Computed values

Q: What does rMS-RPBEl give for Pt2PdMn3 in P3m1 (remark: not the ground state)?
A: The electronic DOS in a window of about ±0.2 eV centered on the Fermi energy is 0.805 states/eV per atom, the spin polarization around the Fermi energy is -42.01 % and the highest spin moment of any atom is 3.953 μ_B.

Q: What does MS-B86bl give for BiAu3Te4 in C2/m?
A: The electronic DOS in a window of about ±0.2 eV centered on the Fermi energy is 0.337 states/eV per atom.

Q: What does MN12-L give for Bi3Cd4Rb in P4/mmm (remark: doubtful)?
A: The electronic DOS in a window of about ±0.2 eV centered on the Fermi energy is 0.195 states/eV per atom.

Q: What does WC give for L10 PtCo (-2.25% (001) biaxial strain)?
A: The electronic DOS in a window of about ±0.2 eV centered on the Fermi energy is 0.987 states/eV per atom, the Fermi-surface average of vF is 4.175 10⁵ m/s, the spin polarization around the Fermi energy is -58.78 % and the highest spin moment of any atom is 1.786 μ_B.
In the lab, PtCo (P4/mmm) shows an ordered moment of 1.7 μB (for Co, on a powder).

Q: What does HISS give for CoGdGe3 in I4mm?
A: The electronic DOS in a window of about ±0.2 eV centered on the Fermi energy is 0.223 states/eV per atom, the spin polarization around the Fermi energy is -3.41 % and the highest spin moment of any atom is 7.099 μ_B.

Task: estimate the PBEsol+SOC result for iron telluride (FeTe) in Fm-3m (remark: not the ground state).
Answer: electronic DOS in a window of about ±0.2 eV centered on the Fermi energy 2.231 states/eV per atom, highest spin moment of any atom 2.530 μ_B and magnitude of the largest atomic orbital magnetic moment 0.175 μ_B
Measurements on FeTe (P4/nmm) find an ordered moment of 2.3 μB (for Fe, approximate).

Task: estimate the GGA-PBEsol result for L21 GaCo2Zr.
Answer: electronic DOS in a window of about ±0.2 eV centered on the Fermi energy 0.507 states/eV per atom, Fermi-surface average of vF 3.079 10⁵ m/s, spin polarization around the Fermi energy 57.43 % and highest spin moment of any atom 0.570 μ_B

Q: What does MS-PBEl give for VZrTiTe6 in Cm (under biaxial strain of +1.6% in the (001) plane, other dimensions fixed)?
A: The electronic DOS in a window of about ±0.2 eV centered on the Fermi energy is 0.294 states/eV per atom, the spin polarization around the Fermi energy is 26.70 % and the highest spin moment of any atom is 1.761 μ_B.

Q: What does GGA-PBEsol give for Al3InBSb5 in R3m?
A: The electronic DOS in a window of about ±0.2 eV centered on the Fermi energy is 0.050 states/eV per atom.

Q: What does OFR2 give for AuTaS3 in Cmcm (at 16 GPa)?
A: The electronic DOS in a window of about ±0.2 eV centered on the Fermi energy is 0.053 states/eV per atom.

Q: What does mBEEF give for SnW2Se4Te2 in P3m1?
A: The electronic DOS in a window of about ±0.2 eV centered on the Fermi energy is 0.240 states/eV per atom.

Task: estimate the r²SCAN result for Lu3O in R-3c.
Answer: electronic DOS in a window of about ±0.2 eV centered on the Fermi energy 0.901 states/eV per atom

Q: What does AM05 give for ordered PuAs0.75P0.25 in Pm-3m (under biaxial strain of +1.5% in the (001) plane, other dimensions fixed)?
A: The electronic DOS in a window of about ±0.2 eV centered on the Fermi energy is 3.961 states/eV per atom, the spin polarization around the Fermi energy is 97.85 % and the highest spin moment of any atom is 4.922 μ_B.

Task: estimate the HSE result for NiZrGe4 in P4/mmm (+2% (001) biaxial strain).
Answer: electronic DOS in a window of about ±0.2 eV centered on the Fermi energy 0.307 states/eV per atom

Q: What does r²SCAN give for CoMo4Ti5 in P4/mmm?
A: The electronic DOS in a window of about ±0.2 eV centered on the Fermi energy is 1.274 states/eV per atom, the highest spin moment of any atom is 1.277 μ_B and the spin polarization around the Fermi energy is 0.32 %.

Q: What does LDA give for Co2ZrEr in Fm-3m?
A: The electronic DOS in a window of about ±0.2 eV centered on the Fermi energy is 6.865 states/eV per atom, the Fermi-surface average of vF is 0.467 10⁵ m/s and the highest spin moment of any atom is 0.000 μ_B.

Task: estimate the LDA result for WC-type niobium nitride in P-6m2 (shear strain of +4.5% between the [11-20] and [1-100] directions).
Answer: electronic DOS in a window of about ±0.2 eV centered on the Fermi energy 0.112 states/eV per atom, strain energy Es 13.10 meV atom⁻¹ and shear component of the stress tensor 9.041 GPa

Q: What does r²SCAN give for RuPdBaGe2 in I-4m2?
A: The electronic DOS in a window of about ±0.2 eV centered on the Fermi energy is 0.285 states/eV per atom.

Task: estimate the GGA-PBEsol result for PbGeSi3 in C2/m (at the lattice parameters of SnGeSi3).
Answer: electronic DOS in a window of about ±0.2 eV centered on the Fermi energy 0.053 states/eV per atom

Q: What does MS-PBEl give for SnNiCr in F-43m (remark: not the ground state)?
A: The electronic DOS in a window of about ±0.2 eV centered on the Fermi energy is 1.045 states/eV per atom, the Fermi-surface average of vF is 3.390 10⁵ m/s, the spin polarization around the Fermi energy is 24.51 % and the highest spin moment of any atom is 3.341 μ_B.

Task: estimate the r²SCAN result for Cd3Ti5 in Cmmm.
Answer: electronic DOS in a window of about ±0.2 eV centered on the Fermi energy 1.082 states/eV per atom, GH 49.47 GPa, Young's modulus E in the Hill approximation 128.3 GPa, Poisson's ratio νH in the Hill approximation 0.297, longitudinal sound speed in the polycrystalline material 5.088 km/s and aggregate shear-wave velocity VS 2.735 km/s

Task: estimate the LDA (VWN) result for PbPt2Pu2 in P4/mbm.
Answer: electronic DOS in a window of about ±0.2 eV centered on the Fermi energy 3.208 states/eV per atom, spin polarization around the Fermi energy 87.41 % and highest spin moment of any atom 4.779 μ_B

Q: What does r²SCAN give for WHf4C2N3 in I4mm?
A: The electronic DOS in a window of about ±0.2 eV centered on the Fermi energy is 0.329 states/eV per atom.

Task: estimate the r²SCAN result for GaHf3C in Cmcm.
Answer: electronic DOS in a window of about ±0.2 eV centered on the Fermi energy 0.483 states/eV per atom